First-principles data

[DFT-r2SCAN] tungsten molybdenum oxide W3MoO12 (P4/mmm, No. 123), [100], [001] shear strain component = +2.25%: E(ε) − E(0) = 1.575 meV atom⁻¹, shear stress component = 1.626 GPa
[DFT-PBE] hafnium zirconium tantalum oxide HfZrTa2O8 (Pmmm, No. 47): volume per atom = 13 Å³ per atom
[DFT-PBE] GaS, sheet, +3% biaxial strain in its plane: CBM depth below vacuum = 4.5 eV
[DFT-PBE] MgZnAsCl, sheet (remark: doubtful): VBM depth below vacuum = 4.7 eV
[DFT-PBE] copper zinc aluminum selenide CuZn2AlSe4 (I-42m, No. 121): lowest zone-centre optic mode frequency (negative when imaginary) = 63.10 cm⁻¹
[DFT-PBE] AuSbTe2 (R3m, No. 160), -3% (11-20) biaxial strain: volume per atom = 27 Å³ per atom
[DFT-HSE06] TiSi3C4 (P3m1, No. 156): calculated electronic band gap = 1.8 eV
[DFT-PBEsol] cubic Mo4GaSe8: lattice parameter a = 10.13 Å, crystallographic density Dx = 6.943 g/cm3, mean distance to the closest neighbouring atom = 2.442 Å [observed: a = 10.178 Å (300 K, diffraction)]
[DFT-PBE] BiSbAs2O8 (Pm, No. 6): calculated electronic band gap = 3.0 eV
[DFT (LDA)] Ag-Ga-Al compound Ag4Ga7Al (Amm2, No. 38): DOS within ~0.4 eV of EF = 0.323 states/eV per atom
[DFT-HSE06] lithium nickel manganese oxide Li2NiMn3O8 (R-3m, No. 166), +0.5% (0001) biaxial strain (remark: not the ground state; doubtful: it includes the strain energy of another functional's geometry): E(ε) − E(0) = 2.771 meV atom⁻¹
[DFT (LDA)] Sc3CoC4 (Immm): calculated electronic band gap = 0.0 eV [observed: band gap 0 eV (a metal, no gap)]
[DFT-PBEsol] Cs2AgScCl6 (P-3m1): volume per atom = 29 Å³ per atom
[DFT-PBE] wurtzite GaP (P63mc), +2.4% uniaxial strain along [11-20] (remark: doubtful): static k value = 13 [observed: unstrained GaP (zincblende, F-43m): static permittivity 11.1 (300 K)]
[GFN1-xTB (tight binding)] As2AlB3N6 (P3m1, No. 156), P = 4 GPa: volume per atom = 10 Å³ per atom
[DFT-PBEsol] scandium oxide (Sc2O3) (R-3c, No. 167): lattice parameter a = 5.322 Å, c = 14.15 Å, crystallographic density Dx = 3.957 g/cm3, mean distance to the closest neighbouring atom = 2.060 Å, minimum Sc–neighbor distance d_min = 2.060 Å [observed: Sc2O3 (body-centred cubic, Ia-3): density 3.864 g/cm³]
[DFT (LDA)] Si2GeN4 (P2_1/m, No. 11), uniaxial [100] strain of +2%, laterally clamped (remark: doubtful): me* = 0.45 m0
[DFT-PBEsol] indium aluminum arsenide In3AlAs4 (R3m, No. 160), -0.75% (0001) biaxial strain: E(ε) − E(0) = 1.193 meV atom⁻¹, average in-plane normal stress (+ tensile, − compressive) = -0.953 GPa
[MACE-MPA-0 (machine-learned potential)] RhIr2NbO8 (Imm2) (remark: without LO-TO splitting): maximum zone-center phonon frequency (no LO-TO splitting) = 709 cm⁻¹
[MACE-MPA-0 (machine-learned potential)] copper indium oxide CuIn5O8 (F-43m, No. 216), uniaxial strain ∥ [001]: +0.5%: E(ε) − E(0) = 0.098 meV atom⁻¹, stress along the uniaxial loading direction (positive for tension) = 0.449 GPa
[SevenNet-l3i5 (machine-learned potential)] PbY2ZrO6 (I-42m): lowest zone-centre optic mode frequency (negative when imaginary) = -256.1 cm⁻¹
[r²SCAN+rVV10] silver gallium aluminum sulfide Ag2GaAlS4 (Ama2, No. 40): me* = 0.23 m0
[rVV10] Ge2Sc2Te5 (P-3m1, No. 164), uniaxial strain ∥ [1-100]: +1%: harmonic average of the effective mass of holes over crystal directions = 0.741 m0, E(ε) − E(0) = 0.574 meV atom⁻¹, stress along the uniaxial loading direction (positive for tension) = 0.620 GPa
[PET-OMat-S (machine-learned potential)] Li-Y-Pd-Hg compound LiY3Pd2Hg2 (R-3m, No. 166): lowest zone-centre optic mode frequency (negative when imaginary) = 38.48 cm⁻¹